GaAlNAs (space group Pmm2, orthorhombic), uniaxial [001] strain of -3% by SCAN -> density of states within about 0.2 eV of the Fermi level 0.087 states/eV per atom
Mn₂HgCd (space group Fm3̄m, cubic), uniaxial [111] strain of +2.4% by LDA -> density of states within about 0.2 eV of the Fermi level 0.555 states/eV per atom, mean Fermi velocity 4.537 10⁵ m/s, largest spin moment on one atom 4.131 μB
Nb₂AsP (space group Imm2, orthorhombic), uniaxial [100] strain of +1% by PBE (remark: doubtful) -> density of states within about 0.2 eV of the Fermi level 0.182 states/eV per atom
ZrTi3Si4 (space group Pm), +3.6% biaxial strain in the (001) plane by r2SCAN -> density of states within about 0.2 eV of the Fermi level 0.289 states/eV per atom
L12 Fe₃Pt (space group Pm3̄m, cubic) by PBE -> density of states within about 0.2 eV of the Fermi level 1.101 states/eV per atom, spin polarisation near the Fermi level -68.91 %, largest spin moment on one atom 2.847 μB [measured: ordered moment 2.7 μB (for Fe)]
Cd₂SSe (space group R3̄m, rhombohedral) by PBEsol (remark: doubtful) -> density of states within about 0.2 eV of the Fermi level 0.127 states/eV per atom
Cd₄SnS₃Te₂ (space group I4mm, tetragonal) by revPBE -> density of states within about 0.2 eV of the Fermi level 0.162 states/eV per atom
bismuth cobaltate (BiCoO₃) (space group P4mm, tetragonal), under 6 GPa pressure by PBEsol (remark: doubtful) -> density of states within about 0.2 eV of the Fermi level 0.505 states/eV per atom
Ag₆AlSb (space group Pmm2, orthorhombic) by vdW-DF-C09 -> density of states within about 0.2 eV of the Fermi level 0.279 states/eV per atom
In₅N₂P₃ (space group Cm, monoclinic), ε_biax = -1% in the (112̄0) plane by TPSS -> density of states within about 0.2 eV of the Fermi level 0.084 states/eV per atom
MoAl3 (space group I4/mmm), +1.6% uniaxial strain along [110] by PBEsol -> density of states within about 0.2 eV of the Fermi level 0.794 states/eV per atom, mean Fermi velocity 2.885 10⁵ m/s, energy relative to the unstrained cell 3.317 meV/atom, uniaxial stress, positive in tension 4.321 GPa
titanium monosilicide (TiSi) (space group Pm3̄m, cubic) by PBEsol -> density of states within about 0.2 eV of the Fermi level 1.556 states/eV per atom, mean Fermi velocity 2.569 10⁵ m/s, energy relative to the Pnma structure 504.7 meV/atom